DFT results

Ta2Co [I4/mcm], +2% biaxial strain in the (110) plane by r2SCAN → volume per atom 15.6 A^3/atom [measured: unstrained Ta2Co (I4/mcm): volume 15.49 Å³/atom (diffraction)]
MoN [Pm-3m] by PBEsol → volume per atom 11.3 A^3/atom [measured: MoN (P63mc): volume 10.01 Å³/atom (diffraction)]
B4 Y1 Zr1 [No. 191] by r2SCAN → volume per atom 11.1 A^3/atom
Bi1 C2 O3 [No. 12], (100) biaxial strain, ε = -0.8% by r2SCAN+D3(BJ) → volume per atom 13.6 A^3/atom
Al1 B2 In1 P4 [No. 25] by r2SCAN+SOC → volume per atom 16.8 A^3/atom
Cl2 K1 [No. 12] by PBEsol → volume per atom 31.3 A^3/atom
Al1 Ga1 Ge2 Nb8 [No. 89] by HSE06 → volume per atom 16.9 A^3/atom
Ga4P3As [P3m1], +1% biaxial strain in the (11-20) plane by PBEsol+D3(BJ) → volume per atom 20.9 A^3/atom
In1 Sb1 Se2 [No. 8] by HSE06 → volume per atom 29.0 A^3/atom
3R-MoS2, -1% [1-100] uniaxial strain by PET-MAD-S 1.6+D3(BJ) (machine-learned potential) → volume per atom 17.7 A^3/atom [measured: unstrained MoS2 (R3m): volume 17.61 Å³/atom (diffraction)]
Cd1 S1 [No. 154] by rev-vdW-DF2 → volume per atom 21.7 A^3/atom [measured: Cd1 S1 (F-43m): volume 24.81 Å³/atom (diffraction)]
Ag1 Mg1 Pt4 Sb1 [No. 123] by r2SCAN+SOC → volume per atom 17.2 A^3/atom
GeBi2SeTe3 [R3m] by r2SCAN+rVV10 → volume per atom 31.2 A^3/atom
Ga3BNP3 [Cm] by r2SCAN → volume per atom 15.8 A^3/atom
kesterite Cu2ZnSnSe4 [I-4], -2% biaxial strain in the (001) plane by PET-MAD-S 1.6 (machine-learned potential) → volume per atom 22.8 A^3/atom [measured: unstrained Cu2ZnSnSe4 (I-42m): volume 22.93 Å³/atom (diffraction)]
Hg2 S1 Se4 Zn3 [No. 160] by PET-OMat-S (machine-learned potential) → volume per atom 25.6 A^3/atom